[SevenNet-0 (machine-learned potential)] Ir1 Pd8 in I4/mmm, No. 139: elastic constant C44 = 76.37 GPa, Poisson's ratio νH in the Hill approximation = 0.374, aggregate compressional wave velocity VP = 4.323 km/s, speed of sound (shear waves, polycrystal) = 1.942 km/s, ΘD (elastic) = 262.2 K
[MACE-MPA-0 (machine-learned potential)] Fe1 Ge2 Y1 in R-3m, No. 166 (remark: not the ground state): elastic constant C44 = 62.58 GPa, Poisson's ratio νH in the Hill approximation = 0.300, aggregate compressional wave velocity VP = 4.845 km/s, speed of sound (shear waves, polycrystal) = 2.588 km/s, ΘD (elastic) = 329.2 K
[PET-OMat-S (machine-learned potential)] ZnIn2S4 in P-42m: elastic constant C44 = 31.04 GPa, highest phonon frequency at q = 0 for the cell used in the calculation = 313.1 cm⁻¹, Poisson's ratio νH in the Hill approximation = 0.272, aggregate compressional wave velocity VP = 4.154 km/s, speed of sound (shear waves, polycrystal) = 2.326 km/s, ΘD (elastic) = 264.5 K
[MACE-MPA-0 (machine-learned potential)] Nb2Co3Al in P63/mmc: elastic constant C44 = 48.78 GPa, Poisson's ratio νH in the Hill approximation = 0.339, aggregate compressional wave velocity VP = 6.005 km/s, speed of sound (shear waves, polycrystal) = 2.961 km/s, ΘD (elastic) = 418.8 K
[DFT-r2SCAN] wurtzite mercuric selenide: elastic constant C44 = 11.24 GPa, Poisson's ratio νH in the Hill approximation = 0.377, aggregate compressional wave velocity VP = 2.938 km/s, speed of sound (shear waves, polycrystal) = 1.304 km/s, ΘD (elastic) = 141.4 K [observed: HgSe (F-43m): Poisson's ratio = 0.361 (isotropic average of measured elastic constants), Debye temperature = 151 K (from elastic constants, 10 MHz pulse-echo elastic constants)]
[SevenNet-l3i5 (machine-learned potential)] Au1 Pd1 Sb1 Sn1 in P3m1, No. 156: elastic constant C44 = 15.73 GPa, Poisson's ratio νH in the Hill approximation = 0.415, aggregate compressional wave velocity VP = 3.259 km/s, speed of sound (shear waves, polycrystal) = 1.240 km/s, ΘD (elastic) = 148.5 K
[DFT-PBEsol] I6 K1 Mn1 Sb1 in P312, No. 149: elastic constant C44 = 4.75 GPa, maximum local spin moment = 4.456 Bohr magnetons, Poisson's ratio νH in the Hill approximation = 0.320, aggregate compressional wave velocity VP = 1.995 km/s, speed of sound (shear waves, polycrystal) = 1.026 km/s, ΘD (elastic) = 98.74 K
[Stillinger-Weber (force field)] Zn3SeTe2 in P63mc: elastic constant C44 = 25.22 GPa, Poisson's ratio νH in the Hill approximation = 0.321, aggregate compressional wave velocity VP = 4.399 km/s, speed of sound (shear waves, polycrystal) = 2.260 km/s, ΘD (elastic) = 252.8 K
[PET-MAD-S 1.6 (machine-learned potential)] C2 Hf3 Sn2 Zr1 in P3m1, No. 156: elastic constant C44 = 95.81 GPa, Poisson's ratio νH in the Hill approximation = 0.205, aggregate compressional wave velocity VP = 4.703 km/s, speed of sound (shear waves, polycrystal) = 2.865 km/s, ΘD (elastic) = 362.6 K
[SevenNet-l3i5 (machine-learned potential)] Ga5PAs4 in I-4m2: elastic constant C44 = 39.91 GPa, Poisson's ratio νH in the Hill approximation = 0.285, HV (empirical estimate) = 4.805 GPa, aggregate compressional wave velocity VP = 4.657 km/s, speed of sound (shear waves, polycrystal) = 2.552 km/s, ΘD (elastic) = 297.5 K
[PET-MAD-S 1.6 (machine-learned potential)] V4AuAlC2 in P-6m2: elastic constant C44 = 110.1 GPa, Poisson's ratio νH in the Hill approximation = 0.243, aggregate compressional wave velocity VP = 6.283 km/s, speed of sound (shear waves, polycrystal) = 3.658 km/s, ΘD (elastic) = 526.8 K
[PET-MAD-S 1.6 (machine-learned potential)] CaMg2CdSe4 in I4/mmm: elastic constant C44 = 34.88 GPa, Poisson's ratio νH in the Hill approximation = 0.252, aggregate compressional wave velocity VP = 4.869 km/s, speed of sound (shear waves, polycrystal) = 2.802 km/s, ΘD (elastic) = 327.1 K
[PET-MAD-S 1.6 (machine-learned potential)] In2 Pt9 W1 in P4/mmm, No. 123: elastic constant C44 = 83.08 GPa, Poisson's ratio νH in the Hill approximation = 0.321
[SevenNet-0 (machine-learned potential)] Co2 Fe4 Mn1 in R3m, No. 160: elastic constant C44 = 43.21 GPa, Poisson's ratio νH in the Hill approximation = 0.300
[SevenNet-l3i5 (machine-learned potential)] Ca6NiSb2 in P-62m: elastic constant C44 = 15.43 GPa, Poisson's ratio νH in the Hill approximation = 0.302, aggregate compressional wave velocity VP = 3.936 km/s, speed of sound (shear waves, polycrystal) = 2.096 km/s, ΘD (elastic) = 223.1 K
[MACE-MPA-0 (machine-learned potential)] germanium ditelluride in I-42d, No. 122 (remark: doubtful: it relaxed to a cell whose proportions differ from the given one's by over 8%): elastic constant C44 = 9.74 GPa, Poisson's ratio νH in the Hill approximation = 0.335, aggregate compressional wave velocity VP = 2.090 km/s, speed of sound (shear waves, polycrystal) = 1.040 km/s, ΘD (elastic) = 106.0 K
[MACE-MPA-0 (machine-learned potential)] Ni6 Se1 Sn1 Te1 in I4mm, No. 107: elastic constant C44 = 47.83 GPa, Poisson's ratio νH in the Hill approximation = 0.326, aggregate compressional wave velocity VP = 4.455 km/s, speed of sound (shear waves, polycrystal) = 2.265 km/s, ΘD (elastic) = 308.6 K
[EAM (force field)] Zr3Co2Cu3 in P-62m (remark: doubtful: it relaxed to a cell whose proportions differ from the given one's by over 8%): elastic constant C44 = 89.68 GPa, Poisson's ratio νH in the Hill approximation = 0.357, aggregate compressional wave velocity VP = 4.949 km/s, speed of sound (shear waves, polycrystal) = 2.334 km/s, ΘD (elastic) = 315.4 K
[PET-OMat-S+D3(BJ) (machine-learned potential)] Hf3 S5 Te1 in R3, No. 146: elastic constant C44 = 12.38 GPa, Poisson's ratio νH in the Hill approximation = 0.199
[DFT-r2SCAN] Au1 Cr2 Se4 in Fd-3m, No. 227: elastic constant C44 = 23.56 GPa, maximum local spin moment = 3.019 Bohr magnetons, Poisson's ratio νH in the Hill approximation = 0.388
[SevenNet-0 (machine-learned potential)] C2 N1 Ta1 Zr2 in P3m1, No. 156: elastic constant C44 = 141.6 GPa, Poisson's ratio νH in the Hill approximation = 0.304, aggregate compressional wave velocity VP = 6.825 km/s, speed of sound (shear waves, polycrystal) = 3.624 km/s, ΘD (elastic) = 522.7 K
[SevenNet-l3i5 (machine-learned potential)] Co8 Cu1 in I4/mmm, No. 139: elastic constant C44 = 120.0 GPa, Poisson's ratio νH in the Hill approximation = 0.318, aggregate compressional wave velocity VP = 5.266 km/s, speed of sound (shear waves, polycrystal) = 2.721 km/s, ΘD (elastic) = 408.1 K
[PET-OMat-S (machine-learned potential)] As2 Fe3 Ti2 in R3m, No. 160: elastic constant C44 = 90.47 GPa, Poisson's ratio νH in the Hill approximation = 0.281
[DFT-PBEsol] Al1 S4 Sr1 V1 in P4/nbm, No. 125: elastic constant C44 = 9.78 GPa, maximum local spin moment = 1.678 Bohr magnetons, Poisson's ratio νH in the Hill approximation = 0.310, aggregate compressional wave velocity VP = 4.409 km/s, speed of sound (shear waves, polycrystal) = 2.313 km/s, ΘD (elastic) = 271.0 K